Within r²SCAN, LaCaAuAg (F4̄3m, no. 216) is found to have a density of states within about 0.2 eV of the Fermi level of 0.710 states/eV per atom, a mean Fermi velocity of 4.756 10⁵ m/s, a Drude plasma energy (mean over directions) of 4.590 eV and a resistivity times mean free path, ρλ (mean over directions) of 12.94 10⁻¹⁶ Ω m².

Within PBEsol, YZrPd₂ (Amm2, no. 38) is found to have a formation energy of -0.74 eV/atom.

CuPtF₆ (R3̄, no. 148) was studied in MS1, where its density of states within about 0.2 eV of the Fermi level equals 0.615 states/eV per atom, its spin polarisation near the Fermi level equals -100 % and its largest spin moment on one atom equals 0.809 μB.

InAlO₃ (R3̄, no. 148) was studied in LDA, where its mean electron effective mass equals 0.29 m_e.

Within optB88-vdW, KLiSnS₂ (C2/m, no. 12) is found to have a volume of 26.8 Å³/atom.

ferroelectric LiTaO₃ (uniaxial [0001] strain of +3%) was studied in MS1, where its volume equals 10.7 Å³/atom. In experiments on unstrained LiTaO3 (R3c), the volume is 10.57 Å³/atom (293 K, diffraction).

Within LDA, Ba₂AgCuAs₂ (P6̄m2, no. 187) is found to have a calculated band gap of 0.00 eV.

Sn₃AsO₄F₃ (R3, no. 146) was studied in WC, where its formation energy equals -1.64 eV/atom.

Within HSE12, CaAl₂TiO₆ (R3, no. 146) is found to have a calculated band gap of 5.48 eV.

Within r²SCAN, K₃RbGe₂As₄ (Cm, no. 8) (uniaxial [100] strain of +1%) is found to have a lattice constant a of 15.41 Å, a lattice constant b of 6.576 Å, a lattice constant c of 7.110 Å, a density of 3.379 g/cm³, a mean distance to the nearest neighbour of 2.863 Å and a shortest distance from Rb to its first shell of neighbours of 3.496 Å.

Within PBEsol, Zr₃As₄ (I4̄3d, no. 220) is found to have a density of states within about 0.4 eV of the Fermi level of 0.263 states/eV per atom, a shear modulus (Hill average) of 69.91 GPa, a Young's modulus (Hill average) of 177.1 GPa, an elastic constant C11 of 228.3 GPa, an elastic constant C12 of 75.85 GPa and an elastic constant C44 of 65.98 GPa.

Within PBEsol, alpha-GeTe (R3m, no. 160) is found to have a volume of 26.2 Å³/atom. In the lab, GeTe (Fm-3m) shows a volume of 27.16 Å³/atom (diffraction).